DFT results

monoclinic Be₂ZnSe₃ (Cc), (010) face, 16.9 Å film; optB86b-vdW; ionization potential: 5.9 eV
rhombohedral VO (R-3m), (11-20) face, 9.2 Å film; r2SCAN (remark: doubtful); net magnetic moment μ: 0.6 Bohr magnetons per atom
rhombohedral AcHBrI (R3m); DD-r2SCANH; computed largest gap near EF: 5.630 eV; computed highest occupied to lowest unoccupied eigenvalue gap: 5.630 eV
tetragonal Zn₂GeTe₄ (I-42m), (101) face, 16.0 Å film; r2SCAN; surface energy γ: 0.3 J m-2
orthorhombic Ti₃InN (Cmmm), S_{N} center, 1 in 6; r2SCAN; ΔE_sub: 1.8 eV
rhombohedral MnCo₃ (R-3m); HLE17 (remark: doubtful: the result may owe much to the strain of another method's geometry); max. atomic spin moment ms: 3.594 Bohr magnetons [expt.: Co0.75Mn0.25 (alloy, Fm-3m): ordered moment 0.6 μB (for Co, average moment)]
tetragonal MnCu₄S₅ (I-4); PBEsol (remark: without LO-TO splitting); top zone-centre optical mode: 425 cm-1
MgYNiCu (F-43m), (110) surface, 4.6 Å film; HISS+SOC; computed band gap: 0.0 eV